GGA-PBEsol gives CsInCl4 in No. 137 (-2.25% biaxial strain in the (001) plane) an a-axis length of 7.025 angstrom, a c-axis length of 8.833 angstrom, a density ρ of 2.968 g/cm^3, an average nearest-neighbor distance ⟨dNN⟩ of 2.561 angstrom, a minimum distance from Cs to its nearest neighbors of 3.557 angstrom and a longest Cs bond length in the first coordination shell of 3.557 angstrom. GGA-PBE gives NaAgClBr in R3m (+3% biaxial strain in the (0001) plane) an a-axis length of 4.267 angstrom, a c-axis length of 19.02 angstrom, a density ρ of 4.089 g/cm^3, an average nearest-neighbor distance ⟨dNN⟩ of 2.861 angstrom, a minimum distance from Br to its nearest neighbors of 2.872 angstrom and a longest Br bond length in the first coordination shell of 3.078 angstrom. GGA-PBE predicts that Fe3GaO6 in No. 146 has an a-axis length of 5.047 angstrom, a c-axis length of 13.82 angstrom, a density ρ of 5.444 g/cm^3, an average nearest-neighbor distance ⟨dNN⟩ of 1.938 angstrom, a minimum distance from Fe to its nearest neighbors of 1.926 angstrom and a longest Fe bond length in the first coordination shell of 2.167 angstrom. r²SCAN gives Sn3SiO8 in No. 10 an a-axis length of 4.597 angstrom, a lattice parameter b of 3.093 angstrom, a c-axis length of 9.292 angstrom, a density ρ of 6.438 g/cm^3, an average nearest-neighbor distance ⟨dNN⟩ of 1.939 angstrom and a β (conventional cell) of 91.13 °. DFT-LDA gives PtNi6 in C2/m (no spin) an a-axis length of 10.50 angstrom, a lattice parameter b of 2.547 angstrom, a c-axis length of 6.035 angstrom, a density ρ of 12.02 g/cm^3 and an average nearest-neighbor distance ⟨dNN⟩ of 2.415 angstrom. GGA-PBEsol predicts that Li2NbBiO6 in No. 146 (+1% biaxial strain in the (0001) plane) has an a-axis length of 5.439 angstrom, a c-axis length of 30.51 angstrom, a density ρ of 5.248 g/cm^3, an average nearest-neighbor distance ⟨dNN⟩ of 1.956 angstrom, a minimum distance from O to its nearest neighbors of 1.848 angstrom and a longest O bond length in the first coordination shell of 2.321 angstrom. GGA-PBE gives CdZnSeTe in No. 25 (-1.6% biaxial strain in the (100) plane) an a-axis length of 4.400 angstrom, a lattice parameter b of 4.317 angstrom, a c-axis length of 6.118 angstrom, a density ρ of 5.492 g/cm^3, an average nearest-neighbor distance ⟨dNN⟩ of 2.599 angstrom and a minimum distance from Zn to its nearest neighbors of 2.543 angstrom. GGA-PBEsol gives RhCuAl4 in No. 97 (-1% uniaxial strain along [001]) (remark: doubtful: the run may have ended in a false, metastable or unconverged electronic or spin state) an a-axis length of 6.014 angstrom, a density ρ of 5.099 g/cm^3, an average nearest-neighbor distance ⟨dNN⟩ of 2.536 angstrom, a minimum distance from Al to its nearest neighbors of 2.569 angstrom, a longest Al bond length in the first coordination shell of 3.185 angstrom and an average Poisson strain of 0.264 %. GGA-PBEsol gives In2AlP2Sb in No. 44 (-2% biaxial strain in the (001) plane) an a-axis length of 4.103 angstrom, a lattice parameter b of 4.143 angstrom, a c-axis length of 18.23 angstrom, a density ρ of 4.720 g/cm^3, an average nearest-neighbor distance ⟨dNN⟩ of 2.507 angstrom and a minimum distance from Al to its nearest neighbors of 2.413 angstrom. GGA-PBEsol gives AuCu3-type LaPd3 an a-axis length of 4.150 angstrom, a density ρ of 10.64 g/cm^3, an average nearest-neighbor distance ⟨dNN⟩ of 2.935 angstrom, a minimum distance from La to its nearest neighbors of 2.935 angstrom and a longest La bond length in the first coordination shell of 2.935 angstrom. In experiments on it, a = 4.234 Å (diffraction). GGA-PBEsol gives Pt7Si4 in No. 44 (at 4 GPa) an a-axis length of 3.721 angstrom, a lattice parameter b of 11.90 angstrom, a c-axis length of 7.094 angstrom, a density ρ of 15.62 g/cm^3, an average nearest-neighbor distance ⟨dNN⟩ of 2.413 angstrom and a minimum distance from Si to its nearest neighbors of 2.348 angstrom. GGA-PBE predicts that In4SbBi3 in No. 51 (Pmma order with 25% unlike pairs) has an a-axis length of 7.066 angstrom, a lattice parameter b of 7.065 angstrom, a c-axis length of 9.829 angstrom, a density ρ of 8.176 g/cm^3 and an average nearest-neighbor distance ⟨dNN⟩ of 3.114 angstrom. GGA-PBEsol gives WCr2B3 in No. 38 (+1% biaxial strain in the (001) plane) an a-axis length of 8.962 angstrom, a lattice parameter b of 3.038 angstrom, a c-axis length of 7.977 angstrom, a density ρ of 9.796 g/cm^3, an average nearest-neighbor distance ⟨dNN⟩ of 2.000 angstrom and a minimum distance from B to its nearest neighbors of 1.757 angstrom. GGA-PBEsol predicts that In2CrO6 in No. 162 has an a-axis length of 5.208 angstrom, a c-axis length of 4.278 angstrom, a density ρ of 6.241 g/cm^3, an average nearest-neighbor distance ⟨dNN⟩ of 1.910 angstrom, a minimum distance from O to its nearest neighbors of 1.839 angstrom and a longest O bond length in the first coordination shell of 1.839 angstrom. PBE+D3(BJ) gives AuGaBr4 in No. 12 (at 3 GPa) an a-axis length of 12.35 angstrom, a lattice parameter b of 3.704 angstrom, a c-axis length of 7.008 angstrom, a density ρ of 6.519 g/cm^3 and an avg. 1NN shell distance (Br site) of 2.549 angstrom. GGA-PBE gives Co2NiSi6 in No. 139 (+2.4% biaxial strain in the (001) plane) an a-axis length of 3.890 angstrom, a c-axis length of 15.70 angstrom, a density ρ of 4.824 g/cm^3, an average nearest-neighbor distance ⟨dNN⟩ of 2.332 angstrom, a minimum distance from Ni to its nearest neighbors of 2.359 angstrom and a longest Ni bond length in the first coordination shell of 2.359 angstrom.